DFT results

Formula	Symmetry	Case	Functional	Remark	Result	experiment
(110) TiSnO4 surface	I4_1md, #109	4.7-Å-thick slab	rVV10	-	E_vac − E_CBM 5.76 eV	-
ordered Mg0.5Zn0.5O	P4/mmm, #123	-	DFT-PBEsol	doubtful: it includes the strain energy of another functional's geometry	ΔH_mix relative to ZnO (Fm-3m) and MgO (Fm-3m) -9.745 meV/atom	-
(010) barium selenite surface	P2_1/m, #11	8.5-Å-thick slab	PET-OMAD-S (machine-learned potential)	-	E_surf 0.48 J m-2	-
VMg2Br6	P-31m, #162	selenium-for-bromine substitution, 5.56% Se-doped	DFT-PBE	-	computed largest spacing between adjacent energy levels near the Fermi level 0.585 eV; computed energy separation between the highest filled and lowest empty states 0.209 eV	-
(11-20) ordered CdSe0.5Te0.5 surface	P3m1, #156	8.9-Å-thick slab	DFT-PBEsol	-	mean NN distance 2.636 Å; film thickness t from the outermost nuclear positions 7.446 Å; closest atom–atom distance 2.565 Å	-
(110) InRuZrMg surface	P4mm, #99	9.3-Å-thick slab	optB88-vdW	doubtful: it includes the strain energy of another functional's geometry	E_surf 1.48 J m-2	-
SrCaPBr	P4/mmm	(110) surface, 9.2 Å film	DFT-PBEsol	-	mean NN distance 2.922 Å; film thickness t from the outermost nuclear positions 6.244 Å; closest atom–atom distance 2.917 Å	-
(110) zinc-blende ZnSe surface	F-43m, #216	8.0-Å-thick slab	HSE06@PBE	-	computed bandgap 2.87 eV	bulk ZnSe (F-43m): band gap = 2.6 eV (300 K)
(10-10) wurtzite aluminium phosphide surface	-	16.7-Å-thick slab	DFT-HSE06	-	E_vac − E_CBM 3.59 eV	-
NbTa5N6	P-62m, #189	-	DFT-r2SCAN	-	electronic DOS in a window of about ±0.4 eV centered on the Fermi energy 0.092 states/eV per atom	-
(100) dicobalt carbide surface	Pnnm, #58	10.8-Å-thick slab	DFT-PBEsol	-	work function Φ 4.66 eV	-
W3SiGe5	Fmm2, #42	-	MACE-MPA-0 (machine-learned potential)	without LO-TO splitting	highest phonon wavenumber at q = 0 (without LO–TO splitting) 299 cm⁻¹	-
PbFCl	Pmmn, #59	selenium-for-fluorine substitution, biaxial ε∥ = -2% on (100), doping level 1/8	DFT-PBE	-	total magnetization of the cell 0.932 Bohr magnetons; maximum local spin moment 0.424 Bohr magnetons	-
AlCu2Co2	Imm2, #44	-	DFT-PBEsol	-	magnetization M 0.52 μB per atom	-
(0001) elemental silver surface	R-3m, #166	7.0-Å-thick slab	revPBE	-	work function Φ 4.49 eV	Ag (Fm-3m): work function = 4.7 eV (mean of literature values)
Bi2Cu3	P-3m1, #164	nanosheet, 3-layer stack	PBE+D3	doubtful	electronic DOS in a window of about ±0.2 eV centered on the Fermi energy 0.412 states/eV per atom	-
AgSrSeF	P4/nmm, #129	-	WC	-	computed largest spacing between adjacent energy levels near the Fermi level 0.914 eV; computed energy separation between the highest filled and lowest empty states 0.914 eV	-
Cu2CeGe2	I4/mmm, #139	-	DFT-PBEsol	doubtful	electronic DOS in a window of about ±0.2 eV centered on the Fermi energy 1.204 states/eV per atom; spin polarization ratio near the Fermi energy 64.22 %	-
(001) B20 RuGe surface	P2_13, #198	12.0-Å-thick slab	DFT-PBE	-	work function Φ 4.57 eV	-
(100) CuNiCo surface	I4mm, #107	6.2-Å-thick slab	DFT-PBE	doubtful: it includes the strain energy of another functional's geometry	E_surf 2.08 J m-2	-
Ga3AlS6	Cm	(010) surface, 7.3 Å film	PBE+D3	doubtful: the cells may differ in a second way, such as a distortion that only some of them made, so their differences needn't come from the stated change	E_vac − E_CBM 3.90 eV	-
Sr2MgB2O6	C2/m	(100) surface, 11.8 Å film	PBE0@PBE	-	ionization potential 6.20 eV	-
BaSr2Ca3Hg4	Pm	-	DFT-PBE	-	electronic DOS in a window of about ±0.4 eV centered on the Fermi energy 0.891 states/eV per atom	-
Al5GaAs6	C2/m, #12	-	DFT-r2SCAN	-	electronic DOS in a window of about ±0.4 eV centered on the Fermi energy 0.234 states/eV per atom	-
3R-gallium(II) selenide	-	-	HSE06@PBE	-	computed bandgap 1.69 eV	band gap = 2.0 eV
A15 GaNb3	Pm-3n, #223	aluminum-for-gallium substitution, 12.5% Al-doped	DFT-PBE	-	electronic DOS in a window of about ±0.4 eV centered on the Fermi energy 1.281 states/eV per atom	-
Cu2O	Pn-3m	neutral O interstitial, 24-atom cell	DFT-r2SCAN	-	total magnetization of the cell 2 Bohr magnetons; maximum local spin moment 0.399 Bohr magnetons	-
(110) NiCoSi2 surface	Pmm2, #25	4.3-Å-thick slab	SevenNet-l3i5 (machine-learned potential)	-	E_surf 1.12 J m-2	-
6H-ZnS	P63mc	(10-10) surface, 4.4 Å film	DFT-PBE	-	computed bandgap 0.72 eV	bulk ZnS (6H, P63mc): band gap = 3.84 eV
NbVO4	P-42_1m, #113	neutral interstitial nitrogen, 24 atoms/cell	DFT-PBEsol	-	electronic DOS in a window of about ±0.4 eV centered on the Fermi energy 0.381 states/eV per atom; spin polarization ratio near the Fermi energy 76.65 %; total magnetization of the cell 7.001 Bohr magnetons; maximum local spin moment 1.540 Bohr magnetons	-
InGaAlAs3	P3m1	(11-20) surface, 4.2 Å film	rVV10	-	ionization potential 5.39 eV	-
Sc4GeTe7	P-3m1, #164	iodine-for-tellurium substitution (site 4 of 4), substituted fraction x = 1/21	DFT-HSE06	doubtful	total magnetization of the cell 0.500 Bohr magnetons; maximum local spin moment 0.042 Bohr magnetons	-